| compound | symmetry | case | experimental value | method | result |
|---|---|---|---|---|---|
| Rb2SeCl6 | Fm-3m, no. 225 | - | - | HSE06 | calculated smallest direct gap 3.40 eV |
| CdCaPI | P63mc, no. 186 | gap: HSE06, wavelength: 589, thickness: 500 | - | r²SCAN with independent particles and HSE06's gap, at long wavelengths | independent-particle refractive index in the long-wavelength limit 2.52; long-wavelength birefringence in the independent-particle approximation 0.128 |
| 1:2 ordered perovskite Ta2MgBa3O9 | - | - | - | the Bethe-Salpeter equation (on r²SCAN's bands, from G0W0's gap) | calculated excitation energy of the lowest bright exciton (using the G0W0 quasiparticle gap) 5.16 eV |
| RbBaAs | P-62m | - | - | HSE06 | calculated band gap Eg 0.98 eV |
| ordoñezite (ZnSb2O6) | - | - | - | r2SCAN | electronic contribution to the dielectric constant from r2SCAN 4.21 |
| WBaNa2O5 | Imm2, no. 44 | - | - | r2SCAN | ΔEf -2.47 eV atom⁻¹ |
| HgF2 | P4/nmm | - | - | r²SCAN+D4 | magnetic moment 0.00 μB/atom |
| rhombohedral BiI3 | R-3, no. 148 | - | volume = 42.23 Å³/atom (diffraction) | r²SCAN+rVV10 | V/N 42.9 Å³/atom |